First-principles data

Within r²SCAN+U+rVV10, dinickel orthosilicate in Fd-3m is found to have a largest atomic moment of 1.70 μB, a magnetisation of 0.00 T and a lead of parallel spins over the best other order of -2 meV per magnetic atom. In the lab, Ni2SiO4 (Pnma) shows an ordered moment of 2.08 μB (for Ni, 2 K, neutron powder diffraction).
Within HSE, kesterite-type CuZn₂InS₄ is found to have a calculated band gap of 2.02 eV.
Within r²SCAN, the (112) surface of Ti-Nb-Al compound TiNbAl₆ in P4/mmm is found to have an adsorption energy of whole NH3 in r2SCAN of -1.10 eV.
The (11-20) surface of LuBiO3 in R3c was studied in r²SCAN (remark: perhaps lowered by a distortion), where its surface energy equals 0.97 J/m2.